Computed values

[HISS] NaInGe2O6 pyroxene, neutral point defect F_i, 40 atoms/cell: calculated widest gap near the Fermi level = 4.287 eV, calculated gap between filled and empty levels = 4.287 eV, net spin moment of the cell = 1 μB, largest spin moment on one atom = 0.802 μB
[r²SCAN] orthorhombic In2GaAlP4 [Amm2]: calculated widest gap near the Fermi level = 1.511 eV, calculated gap between filled and empty levels = 1.511 eV [experimental value: Al0.25Ga0.25In0.5P (alloy, F-43m): band gap 2.25 eV (disordered alloy, at direct-indirect crossover composition)]
[RS-DDH] orthorhombic Zr3WN6 [Cmc21], neutral point defect V_Zr (site 2 of 2), 40 atoms/cell: calculated widest gap near the Fermi level = 1.476 eV, calculated gap between filled and empty levels = 1.476 eV
[GGA-PBEsol] VNICl3, freestanding sheet: calculated widest gap near the Fermi level = 1.096 eV, calculated gap between filled and empty levels = 1.096 eV
[HSE] orthorhombic CsPS3 [Immm]: calculated widest gap near the Fermi level = 3.054 eV, calculated gap between filled and empty levels = 3.054 eV
[HSE] tetragonal ordered Ga0.4Al0.6N [I4/mmm]: calculated widest gap near the Fermi level = 3.401 eV, calculated gap between filled and empty levels = 3.401 eV [experimental value: Ga0.4Al0.6N (alloy, wurtzite, P63mc): band gap 4.72 eV (film, 295 K, optical transmission)]
[DD-r²SCANH] PtS [P42/m], Co substituting for Pt (site 3 of 3), 6.25% Co: calculated widest gap near the Fermi level = 0.684 eV, calculated gap between filled and empty levels = 0.684 eV, net spin moment of the cell = 1 μB, largest spin moment on one atom = 1.150 μB [experimental value: undoped PtS (P42/mmc): band gap 0.64 eV (thermal gap)]
[HSE] AgAlTe2 [I-42d], B substituting for Al, 1 in 8: calculated widest gap near the Fermi level = 1.995 eV, calculated gap between filled and empty levels = 1.995 eV [experimental value: undoped AgAlTe2 (I-42d): band gap 2.3 eV]
[LDA] berndtite (SnS2) [#164], rhenium-for-tin substitution, 1 in 9 (remark: doubtful: the moment doesn't fit the electron count, so bands are partly filled on this k-mesh): calculated widest gap near the Fermi level = 0.659 eV, calculated gap between filled and empty levels = 0.000 eV [experimental value: undoped SnS2 (CdI2 type, berndtite, P-3m1): band gap 2.2 eV]
[WC] rhombohedral Na2SrPbCl6 [R3], neutral point defect Na_Sr, 40 atoms/cell: calculated widest gap near the Fermi level = 4.162 eV, calculated gap between filled and empty levels = 0.000 eV
[revPBE0] orthorhombic Mg2RuH4 [Cmcm]: calculated widest gap near the Fermi level = 2.369 eV, calculated gap between filled and empty levels = 2.369 eV
[HSE] rhombohedral Li4CuCl5 [R3m], point defect Hg_Li (site 3 of 4), 1/16 substitution: calculated widest gap near the Fermi level = 2.207 eV, calculated gap between filled and empty levels = 0.776 eV, net spin moment of the cell = 1 μB, largest spin moment on one atom = 0.234 μB
[HSEsol] monoclinic Cs2Au2SnS4 [C2/c], point defect Ga_Sn, 1/4 substitution: calculated widest gap near the Fermi level = 1.575 eV, calculated gap between filled and empty levels = 1.297 eV, net spin moment of the cell = 1 μB, largest spin moment on one atom = 0.323 μB
[HSE] SnGe5SeTe5 [P1], Sb substituting for Sn, 1 in 4: calculated widest gap near the Fermi level = 0.625 eV, calculated gap between filled and empty levels = 0.000 eV
[HSE] triclinic Ga7N2P2As3 [P1], point defect C_N (site 2 of 2), 1/4 substitution: calculated widest gap near the Fermi level = 0.771 eV, calculated gap between filled and empty levels = 0.000 eV
[r²SCAN+D3(BJ)-ATM] B1 barium oxide, point defect Rb_Ba, 1/27 substitution: calculated widest gap near the Fermi level = 2.497 eV, calculated gap between filled and empty levels = 0.000 eV [experimental value: undoped BaO (Fm-3m): band gap 3.8 eV]
[HSE] tetragonal K2TlFeO4 [I-4], point defect Ti_Fe, 1/4 substitution (remark: not the ground state; doubtful: the moment doesn't fit the electron count, so bands are partly filled on this k-mesh): calculated widest gap near the Fermi level = 1.898 eV, calculated gap between filled and empty levels = 0.000 eV, net spin moment of the cell = 14.25 μB, largest spin moment on one atom = 4.063 μB
[HSE06+D3(BJ)] As5Te7I [P1], neutral As vacancy (site 4 of 5), 26-atom cell: calculated widest gap near the Fermi level = 0.377 eV, calculated gap between filled and empty levels = 0.000 eV
[M11] triclinic Pb7SnSe3Te5 [P1]: calculated widest gap near the Fermi level = 4.351 eV, calculated gap between filled and empty levels = 4.351 eV
[GW (G₀W₀@r²SCAN)] rhombohedral Ga4Al2PAs5 [R3]: calculated widest gap near the Fermi level = 1.720 eV, calculated gap between filled and empty levels = 1.720 eV
[RS-DDH] monoclinic Ba2WO3F4 [Cc], point defect Se_O (site 3 of 3), 1/12 substitution: calculated widest gap near the Fermi level = 4.870 eV, calculated gap between filled and empty levels = 4.870 eV
[r²SCAN] monoclinic gadolinium oxide: calculated widest gap near the Fermi level = 3.948 eV, calculated gap between filled and empty levels = 3.948 eV [experimental value: optical gap 5.1 eV (roughly, at an unstated temperature, by electron energy-loss spectroscopy, on a thinned polycrystal)]
[PBEsol+D3] corundum-type indium oxide [R-3c], point defect P_O, 1/18 substitution (remark: doubtful): calculated widest gap near the Fermi level = 0.320 eV [experimental value: undoped In2O3 (corundum (α), R-3c): optical gap 3.7 eV]
[HSE] Mg2NiO3 [P-3m1], neutral O vacancy (next to 3 Mg and 3 Ni), 54-atom cell (remark: doubtful): calculated widest gap near the Fermi level = 1.619 eV